First-principles data

Formula & Space group & System & Theory & Remark & Result & experimental value \\
\hline
MgZn3O4 & Pmm2 & +1.5% biaxial strain in the (001) plane, other dimensions held & DFT (PBE) & doubtful & mean electronic dielectric constant ε$_∞$ 4.558; direction-averaged n(0) 2.135 & - \\
O3-NaVS2 & R-3m & on the lattice of NaCrS2 & PET-OMat-S (machine-learned potential) & - & lowest optical phonon frequency at Γ (imaginary shown as negative) 141.9 cm^-1 & - \\
Cd$_3$PtSe$_3$Te & P4/mmm & fixed PtGe$_3$Se$_3$Te cell & DFT (PBEsol) & doubtful & mean density of states in a window of roughly ±0.2 eV centred on E$_F$ 0.275 states/eV per atom & - \\
TiGe2TaO6 & P4/mmm & - & DFT (PBEsol) & - & mean density of states in a window of roughly ±0.2 eV centred on E$_F$ 0.320 states/eV per atom & - \\
CrY$_2$CaO$_6$ & R-3 & - & DFT (r2SCAN) & - & net magnetic moment μ 0.20 μ_B/atom & - \\
HfZnCu$_2$Se$_4$ & I-42m & - & SCAN & - & theoretical minimum vertical band gap 1.149 eV & - \\
NiSi & Pmmn & uniaxial strain ∥ [010]: +1.2% & PET-OMat-S (machine-learned potential) & without LO-TO splitting & highest phonon wavenumber at q = 0 (without LO–TO splitting) 420 cm^-1 & NiSi (Pnma): highest zone-centre phonon 398 cm⁻¹ (film, Raman scattering at room temperature) \\
ReMo$_3$S$_8$ & Imm2 & (010) plane strained biaxially by +1.5% & DFT-LDA & - & mean density of states in a window of roughly ±0.4 eV centred on E$_F$ 0.260 states/eV per atom & - \\